{"formula": "Ba2BC2N2(CN)", "sg": "R3m", "xc": "DFT (PBEsol)", "V/N [A^3/atom]": 17.9}
{"formula": "SrEuNI", "sg": "C2/m", "xc": "DFT (r2SCAN)", "magnetization M [μB/atom]": 1.75}
{"formula": "Na2LiVO4", "sg": "Pc", "xc": "DFT (r2SCAN)", "ΔH_f [eV/atom]": -2.42}
{"formula": "LiLuO2", "sg": "I41/amd", "xc": "hybrid DFT (HSE06)", "computed VBM–CBM gap [eV]": 6.03}
{"formula": "BiAuI4", "sg": "P2/m", "xc": "DFT (PBE)", "V/N [A^3/atom]": 44.1}
{"formula": "BeHCl", "sg": "P2_1/c", "xc": "r2SCAN+rVV10", "V/N [A^3/atom]": 14.6}
{"formula": "V5Ga3", "sg": "I4/mcm", "case": "double counting: fixed, kelvin: 600", "xc": "PBEsol+DMFT at 600 K with a fixed double counting", "magnetic-ion contribution to the states at the poorer edge of the DMFT gap (0 if there is no gap or a wide band sets it) [%]": 0.0}
{"formula": "LiInS2", "sg": "Cm", "xc": "DFT (r2SCAN)", "ΔH_f [eV/atom]": -1.11}
{"formula": "RbLi4AlO4", "sg": "C222_1", "xc": "DFT (r2SCAN)", "ρ [g/cc]": 2.96, "energy above the lowest-energy combination of other phases [meV per atom]": 55, "cohesive energy [eV/atom]": 4.45}
{"formula": "Pb2PdBr6", "sg": "P21/c", "xc": "hybrid DFT (HSE06)", "computed minimum direct energy gap [eV]": 2.71}
{"formula": "thortveitite-type Mn2P2O7", "case": "double counting: following, kelvin: 600", "xc": "PBEsol+DMFT at 600 K", "magnetic-ion contribution to the states at the poorer edge of the DMFT gap (0 if there is no gap or a wide band sets it) [%]": 0.0, "DMFT average long-lived local moment per Mn atom [μ_B]": 4.9}
{"formula": "Li3BiF6", "sg": "P2_1/m", "xc": "DFT (r2SCAN)", "ρ [g/cc]": 5.14, "energy above the lowest-energy combination of other phases [meV per atom]": 67, "cohesive energy [eV/atom]": 4.11}
{"formula": "MnFe4F15", "sg": "C2/c", "xc": "r2SCAN+U", "maximum altermagnetic spin splitting [eV]": 0.15, "average altermagnetic spin splitting [eV]": 0.057, "E(lowest non-altermagnetic order) − E(lowest altermagnetic order) [meV per magnetic atom]": 9.7}
{"formula": "Pb2OsBr6", "sg": "P2_1/c", "xc": "r2SCAN+rVV10", "ΔH_f [eV/atom]": -0.62}
{"formula": "Ca(BH4)2", "sg": "P3_121", "case": "compare: structure", "xc": "RPBE", "volume calculated with the RPBE functional [A^3/atom]": 15.83, "ΔE_f (RPBE) [eV/atom]": -0.325}
{"formula": "CsAlTeS", "sg": "P-1", "xc": "HSEsol", "computed VBM–CBM gap [eV]": 3.39}
{"formula": "ZnSeO3·H2O", "sg": "Cc", "xc": "r2SCAN+rVV10", "V/N [A^3/atom]": 10.9}
{"formula": "MgTi2O2(PO4)2", "sg": "P2_1/c", "xc": "DFT (r2SCAN)", "ρ [g/cc]": 3.27, "energy above the lowest-energy combination of other phases [meV per atom]": -12, "cohesive energy [eV/atom]": 6.01}
{"formula": "RbAu2Br7", "sg": "C2", "xc": "r2SCAN+rVV10", "V/N [A^3/atom]": 32.7}
{"formula": "Ruddlesden–Popper Sr2FeO3F", "xc": "r2SCAN+U+rVV10", "largest local moment [μ_B]": 3.78, "J_s [T]": 0.00, "E(lowest non-FM order) − E(FM) [meV per magnetic atom]": -221}
{"formula": "NaYO2", "sg": "R-3m", "measured": "NaYO2 (C2/c): volume 13.62 Å³/atom (diffraction)", "xc": "DFT (PBE)", "V/N [A^3/atom]": 14.2}
{"formula": "K2S2O7", "sg": "C2", "measured": "K2S2O7 (C2/c): volume 14.95 Å³/atom (diffraction)", "xc": "DFT (PBE)", "V/N [A^3/atom]": 17.7}
{"formula": "B4Se5S", "sg": "P2_1/c", "xc": "HSE06+D3", "magnetization M [μB/atom]": 0.00}
{"formula": "KNbSe2", "sg": "P6_3/mmc", "measured": "volume 22.34 Å³/atom (diffraction)", "xc": "DFT (r2SCAN)", "V/N [A^3/atom]": 22.9}